Computed values

formula, space group, system, method, remark, result, lab value
SnCO4, R-3m, -, r²SCAN, -, cell volume per atom 18.0 A^3/atom, -
VC, P-6m2, "+2% biaxial strain in the (0001) plane, other dimensions held", GGA-PBEsol, -, min. optical phonon freq. at Γ (imag. as negative) 487.3 1/cm, -
cubic SrTiO3, Pm-3m, "+1.5% uniaxial strain along [111], other dimensions held", rigid-ion Morse (force field), -, energy difference ΔE with respect to the unstrained lattice 2.781 meV atom⁻¹; uniaxial stress (tension positive) 4.860 GPa, -
ordered Sn₀.₅Ge₀.₅Se, "R-3m, No. 166", "ε_[1-100] = +1.5%, uniaxial", GGA-PBE, -, energy difference ΔE with respect to the unstrained lattice 1.150 meV atom⁻¹; uniaxial stress (tension positive) 1.046 GPa, -
Ge1 O2 Pb1, "P4mm, No. 99", -, GGA-PBE, doubtful: it includes the strain energy of another functional's geometry, enthalpy of formation -1.05 eV per atom, -
cristobalite-like germanium diselenide, "I-42d, No. 122", "ε_[100] = -2.4%, uniaxial", r²SCAN, doubtful: it includes the strain energy of another functional's geometry, energy difference ΔE with respect to the unstrained lattice 3.642 meV atom⁻¹, -
lanthanum tantalate, "P-4m2, No. 115", at 4.5 GPa, GGA-PBE, -, directionally averaged hole effective mass (harmonic mean) 2.551 m₀, -
Fe1 Mn3 Si4, "R3, No. 146", -, GGA-PBEsol, -, enthalpy of formation -0.59 eV per atom, -
ordered AlSe₀.₅S₀.₅, -, "ultrathin sheet, +6% in-plane biaxial strain", RPBE, -, ionization energy 5.67 eV, -
SnGe4STe4, R3m, -, rVV10, -, enthalpy of formation -0.21 eV per atom, -
Ga2Al2PAs3, Cm, -, PET-OMat-S (machine-learned potential), -, enthalpy of formation -0.43 eV per atom, -
boron phosphide, "F-43m, No. 216", lattice parameters set to BAs values, r²SCAN, without LO-TO splitting, ω_max(Γ) 695 1/cm, "unstrained BP (zinc blende, F-43m): highest zone-centre phonon = 794 cm⁻¹ (300 K, Raman scattering)"
Sn1 Te4 Zr1, -, "ultrathin sheet, +3% in-plane biaxial strain", PET-OMat-S (machine-learned potential), -, energy difference ΔE with respect to the unstrained lattice 11.51 meV atom⁻¹; avg. in-plane σ_2D (tension > 0) 1.179 N/m, -
Br6 Gd1 Na3, "R3, No. 146", "ε_[0001] = +1.5%, uniaxial", GGA-PBE, -, max. atomic spin moment m_s 6.765 μB; energy difference ΔE with respect to the unstrained lattice 0.359 meV atom⁻¹; uniaxial stress (tension positive) 0.260 GPa, -
Ge1 O6 Pb1 Ti2, "P4/mmm, No. 123", -, GGA-PBEsol, doubtful, electron band mass 0.63 m₀, -
ordered CaSe₀.₇₅Te₀.₂₅, "Cm, No. 8", -, GGA-PBEsol, -, theoretical VBM–CBM gap 2.50 eV, -
Al4 Ga1 In1 Sb6, "P3m1, No. 156", -, GGA-PBE, -, theoretical VBM–CBM gap 0.32 eV, -
MgNiCl4, -, sheet, GGA-PBE, -, max. atomic spin moment m_s 1.464 μB, -
Al4 Ge1 O8, "C2/m, No. 12", -, SevenNet-l3i5+D3(BJ) (machine-learned potential), -, cell volume per atom 10.0 A^3/atom, -
NaCl-type barium selenide, -, -, PW91, -, cell volume per atom 36.9 A^3/atom, volume = 35.94 Å³/atom (diffraction)
ScTaO4, Cmc21, -0.8% biaxial strain in the (100) plane, SevenNet-l3i5 (machine-learned potential), -, cell volume per atom 13.0 A^3/atom, -
strontium stannate, "P4/mbm, No. 127", (001)-plane biaxial strain: +1.6%, GGA-PBE, -, energy difference ΔE with respect to the unstrained lattice 4.972 meV atom⁻¹; ⟨σ_∥⟩ (tension positive) 3.716 GPa, -
ordered Sn₀.₇₅Si₀.₂₅Se₂, "P-3m1, No. 164", -, HSE, -, theoretical VBM–CBM gap 0.86 eV, -
NbMo3C2N2, P3m1, "+1.6% uniaxial strain along [11-20], other dimensions held", GGA-PBEsol, -, theoretical VBM–CBM gap 0.00 eV, -
C4 Ta1 Ti4 W3, "Cm, No. 8", (001)-plane biaxial strain: +2%, r²SCAN, -, first-shell C bond distance (max.) 2.180 Å; (001) out-of-plane strain -1.970 %, -
Al1 As1 B2 P2, "P3m1, No. 156", -, WC, -, directionally averaged hole effective mass (harmonic mean) 0.335 m₀, -
B2 Fe5 P1, "I4/mcm, No. 140", -, GGA-PBEsol, -, a 5.390 Å; c-axis lattice parameter 10.22 Å; density ρ 7.425 g/cc; ⟨d_NN⟩ 2.081 Å; minimum distance from Fe to its nearest neighbors 2.131 Å; first-shell Fe bond distance (max.) 2.586 Å, "a = 5.488, c = 10.364 Å (tetragonal)"
Ag1 Al1 O8 Pt3, "R3m, No. 160", +2% biaxial (0001) strain at constant perpendicular cell length, MACE-MPA-0+D3(BJ) (machine-learned potential), -, energy difference ΔE with respect to the unstrained lattice 10.32 meV atom⁻¹; ⟨σ_∥⟩ (tension positive) 6.684 GPa, -
Eu1 Ge1 Mg1, "Pnma, No. 62", -, PBE+U, -, max. atomic spin moment m_s 6.750 μB, -
ordered Al₂Se₁.₅Te₁.₅, "P2/m, No. 10", (001)-plane biaxial strain: -0.75%, PBE+D3(BJ), -, density of states N(E) averaged over approximately E_F ± 0.2 eV 0.181 states/eV per atom; energy difference ΔE with respect to the unstrained lattice 0.830 meV atom⁻¹; ⟨σ_∥⟩ (tension positive) -0.775 GPa, -
C2 Ge3 Pb2 Si3, "R3m, No. 160", -, r²SCAN, -, density ρ 6.138 g/cc; ⟨d_NN⟩ 2.189 Å; a 3.522 Å; c-axis lattice parameter 55.93 Å; average distance from the Pb site to its first coordination shell 2.871 Å, -
Nb1 Si2 Ti1, "Pmmm, No. 47", "ε_[010] = +3%, uniaxial", DFT-LDA, without LO-TO splitting, ω_max(Γ) 398 1/cm, -